First-principles data

Compound; Space group; Case; Theory; Result; measured
ditantalum pentoxide (Ta2O5); Pbam; -3% isotropic strain within the (001) plane; PBE0; theoretical smallest direct gap 5.225 eV; unstrained Ta2O5 (Amm2): band gap 4.0 eV (powder, diffuse reflectance)
copper(I) gallium oxide (CuGaO2); P4mm; -; PBE+D3(BJ); elastic constant C44 -8.53 GPa; -